DFT results

Sc2Cu4Zn3 [C2/m] | r2SCAN meta-GGA | atomic volume: 14.5 Å^3/atom
In5Mg6Sr3 [Immm] | r2SCAN meta-GGA | atomic volume: 27.4 Å^3/atom
Cr2NbO24P6V3 [P1] | r2SCAN+U | atomic volume: 12.5 Å^3/atom
Ag7NbS6 [P1] | r2SCAN meta-GGA | atomic volume: 21.4 Å^3/atom [measured: Ag7NbS6 (Pc): volume = 20.50 Å³/atom (diffraction)]
BiCm3O7 [Cmcm] | r2SCAN meta-GGA | atomic volume: 14.9 Å^3/atom
Rb2Gd4Ag4S9 [C2/m] | r2SCAN meta-GGA | atomic volume: 24.4 Å^3/atom
Ge3TaTi4 [I4/mcm] | r2SCAN meta-GGA | atomic volume: 16.1 Å^3/atom
Ag4Ga5Zn2 [C2/m] | r2SCAN meta-GGA | atomic volume: 16.7 Å^3/atom
PaOS [P4/nmm] | r2SCAN meta-GGA | atomic volume: 16.5 Å^3/atom
Ta2MoMn [Fm-3m] | r2SCAN meta-GGA | atomic volume: 15.5 Å^3/atom
CaO6Sc4 [Cmcm] | r2SCAN meta-GGA | atomic volume: 11.6 Å^3/atom
LaAl [Cmcm] | r2SCAN meta-GGA | atomic volume: 26.6 Å^3/atom
K2NaO5Pu [Immm] | r2SCAN+U | atomic volume: 17.3 Å^3/atom
GaInTe4Zn [I-4] | r2SCAN+rVV10 | atomic volume: 32.0 Å^3/atom
Ba2Bi3Pd4Sn [P-4m2] | r2SCAN+rVV10 | atomic volume: 25.5 Å^3/atom
C18H10F2N2O [P-1] | r2SCAN+rVV10 | atomic volume: 10.0 Å^3/atom
Ti8TaNb6 [R-3] | r2SCAN meta-GGA | atomic volume: 17.8 Å^3/atom
Au2IrSc8 [C2/m] | r2SCAN meta-GGA | atomic volume: 21.1 Å^3/atom
CrLi2O4V [C2/m] | r2SCAN+U | atomic volume: 8.8 Å^3/atom
KNaNbOF5 [Pna21] | r2SCAN meta-GGA | atomic volume: 15.8 Å^3/atom [measured: volume = 15.75 Å³/atom (153 K, diffraction)]
C2SeY4 [R-3m] | r2SCAN+rVV10 | atomic volume: 21.6 Å^3/atom
Al2CFe6 [P4/mmm] | r2SCAN meta-GGA | atomic volume: 11.6 Å^3/atom
Ag3Cl2F6V [C2/m] | r2SCAN meta-GGA | atomic volume: 16.7 Å^3/atom
Ag2CoF6 [P21/c] | r2SCAN+U | atomic volume: 14.2 Å^3/atom
BiCoS [P213] | r2SCAN meta-GGA | atomic volume: 17.6 Å^3/atom
CeK3O8P2 [P21/m] | r2SCAN+U | atomic volume: 14.5 Å^3/atom [measured: volume = 14.57 Å³/atom (diffraction)]
Br6CaKTi [C2/c] | r2SCAN+U+rVV10 | atomic volume: 33.2 Å^3/atom
Lu5Sn3 [P63/mcm] | r2SCAN meta-GGA | atomic volume: 26.1 Å^3/atom
Rh2Sb2Sc [Pmmn] | r2SCAN meta-GGA | atomic volume: 19.6 Å^3/atom
GdCu4In [F-43m] | r2SCAN meta-GGA | atomic volume: 15.6 Å^3/atom
Cs2H6IrLi [P-3m1] | r2SCAN meta-GGA | atomic volume: 16.8 Å^3/atom
O12PtY6 [R-3] | r2SCAN meta-GGA | atomic volume: 13.5 Å^3/atom